Simulation summary

Q: What does HSE06 give for orthorhombic calcium fluoride [Pnnm, #58]?
A: The calculated smallest valence-to-conduction band gap at the same k-point is 8.912 eV.
Experimentally, CaF2 (Fm-3m) has a smallest direct gap of 12.1 eV (far-UV reflectance).

Q: What does PBEsol give for tetragonal B4P2AsSb [P-4m2, #115]?
A: The K0 is 143 GPa.

Q: What does MACE-MPA-0 (machine-learned potential) give for rhombohedral ZrYN2 [R-3m, #166]?
A: The Voigt–Reuss–Hill shear modulus is 134.2 GPa, the E_VRH is 328.5 GPa, the C11 is 377.4 GPa, the C12 is 99.77 GPa, the C13 is 116.5 GPa and the C33 is 361.4 GPa.

Q: What does PBE0 give for monoclinic Al2AsPSe8 [C2, #5]?
A: The calculated smallest valence-to-conduction band gap at the same k-point is 2.247 eV.

Task: estimate the PET-OMAD-S (machine-learned potential) result for monoclinic SnIn2I4 [C2/m, #12] (2 GPa).
Answer: mean atomic volume 33.3 Å³/atom

Task: estimate the PET-OMat-S (machine-learned potential) result for TiRuPdGa [I-4m2] (remark: without LO-TO splitting).
Answer: highest phonon wavenumber at q = 0 (without LO–TO splitting) 241 cm^-1

Task: estimate the HSE06 result for Ir4Sb3AsTe4 [Cm].
Answer: mean atomic volume 22.2 Å³/atom

Q: What does PBEsol0 give for Ti2Sn3S4Se6 [P3m1]?
A: The calculated band-gap energy is 0.98 eV.

Q: What does HSE06 give for tetragonal LaZn2Si2 [P4/mmm, #123]?
A: The mean atomic volume is 18.9 Å³/atom.

Task: estimate the HSE06 result for monoclinic AuK4Br2Cl [P2/m, #10] (lattice fixed to that of Rb4AuBr2Cl).
Answer: calculated smallest valence-to-conduction band gap at the same k-point 3.772 eV

Q: What does SevenNet-0 (machine-learned potential) give for monoclinic Ga6P3NSb2 [Cm, #8]?
A: The mean atomic volume is 21.7 Å³/atom.

Q: What does r2SCAN give for cubic CuRuScMg [F-43m, #216]?
A: The DOS within ~0.2 eV of EF is 0.294 states/eV per atom, the ⟨vF⟩ is 4.479 10⁵ m/s, the directionally averaged bare plasma frequency is 3.210 eV and the (ρλ)_avg over directions is 25.95 10⁻¹⁶ Ω m².

Q: What does HSE12s give for GeSiC [P3m1] (at 6 GPa)?
A: The mean atomic volume is 13.4 Å³/atom.

Q: What does r2SCAN give for NaPtPS4 [I4/mcm] (at 1 GPa)?
A: The lowest ω_opt(Γ) (< 0 if imaginary) is 59.82 cm^-1, the mean high-frequency relative permittivity is 5.210 and the static refractive index n(0) averaged over directions is 2.283.

Q: What does LDA give for rhombohedral PtN2O2 [R-3m, #166] (biaxial ε∥ = +3%, (0001) plane) (remark: doubtful: it relaxed to a cell whose proportions differ from the given one's by over 8%)?
A: The mean atomic volume is 12.6 Å³/atom.

Task: estimate the mTASK result for half-Heusler PtHfGe [F-43m, #216] ((111) plane strained biaxially by +2.4%, remaining dimensions unchanged).
Answer: calculated smallest valence-to-conduction band gap at the same k-point 1.278 eV